Simulation summary

* GaVZr2N (space group Cmc21): DFT-r2SCAN mean atomic volume 15.3 Å³ per atom
* Cd3BeTe2Se2 (space group Cmm2): BEEF-vdW CBM effective mass 0.10 m_e
* RuLaBa2O6 (space group R-3): DFT-r2SCAN (remark: not the ground state; doubtful: differences from other cells or methods may come from unequal k-meshes, smearings or other settings) largest local magnetic moment (spin contribution) 1.631 Bohr magnetons [experiment: RuLaBa2O6 (P-1): ordered moment = 1.96 μB (powder, for Ru, neutron diffraction)]
* Y3ZnC (space group Pm-3m): HISS computed band gap 0.00 eV